Calculated properties

At the r2SCAN level, Er3Pd8Sb4 in Fm-3m shows a volume of 18.8 Å³ per atom.
According to HSE06, La2MgZnSe5 in Cmc21 has a calculated least direct gap of 1.95 eV and a calculated band gap with spin-orbit coupling of 1.64 eV.
According to r2SCAN+U+rVV10, MnC5O5I in Cmcm has a mean electron effective mass of 2.60 electron masses.
At the r2SCAN level, ordered ZrSb0.5As0.5 in P63/mmc (remark: metallic, and in good metals electrons carry most of the heat) shows a bulk over shear modulus of 1.78, a longitudinal sound speed of 5.31 km/s, a transverse sound speed of 3.01 km/s, a mean sound speed of 3.35 km/s, a Debye temperature of 353 K and a minimum lattice thermal conductivity of 0.79 W/(m K).
According to r2SCAN, In3GaSn in P21/m has a resistivity times mean free path along worst axis of 17.1 ×10⁻¹⁶ Ω m².
At the r2SCAN level, KMg3(CO3)4 in R32 shows a volume of 10.7 Å³ per atom.
According to r2SCAN, VCo3 in P63/mmc has a volume of 10.8 Å³ per atom. Measurements on VCo3 (P6/mmm) find a volume of 11.21 Å³/atom (diffraction).
At the r2SCAN+rVV10 level, La5SbTe5 in C2/m shows a calculated band gap with spin-orbit coupling of 0.00 eV.
According to r2SCAN, clinopyroxene MgGeO3 in C2/c has an electron density of states mass of 0.38 m_e, an effective density of conduction states at 300 K of 5.9e+18 per cm³, a distance to the next conduction band of 2.11 eV, a hole mass of 2.2 m_e, a hole density of states mass of 3.2 m_e and an effective density of valence states at 300 K of 1.4e+20 per cm³.
At the r2SCAN level, TiV2C in Cmcm shows a permittivity at 633 nm (ε1) of 7.1 and a permittivity at 633 nm (ε2) of 22.
According to r2SCAN+SOC, ZnPdO3 in R-3 has a valence spin splitting of 0.00 meV, a valence spin splitting coefficient α of 0.00 eV Å, a conduction spin splitting of 0.00 meV and a conduction spin splitting coefficient α of 0.00 eV Å.
According to r2SCAN+rVV10, C7H14NNaO9P2 in P-1 has a nearest neighbours (O–H) of 0.97 Å, a nearest neighbours (C–H) of 1.08 Å, a nearest neighbours (N–H) of 1.08 Å, a nearest neighbours (C–C) of 1.38 Å, a nearest neighbours (C–O) of 1.43 Å and a nearest neighbours (P–O) of 1.49 Å.
According to r2SCAN+rVV10, K3Ce2ScSe6 in C2/m has an electrons per atom (filled shells, Se 4p) of 4.9 and a band centre from the valence band top (filled shells, Se 4p) of -2.79 eV.
According to r2SCAN, NaOCN in R3m has a distance to the next valence band of 0.00 eV.
According to r2SCAN, V3Ni4Pt in I4/mmm (remark: metallic, and in good metals electrons carry most of the heat) has a bulk over shear modulus of 2.36, a longitudinal sound speed of 5.95 km/s, a transverse sound speed of 3.09 km/s, a mean sound speed of 3.46 km/s, a Debye temperature of 450 K and a minimum lattice thermal conductivity of 1.3 W/(m K).
At the r2SCAN+rVV10 level, Ta2O5 in C2/m shows a volume of 13.7 Å³ per atom. When Ta2O5 (Pmmm) is measured, the volume is 12.73 Å³/atom (diffraction).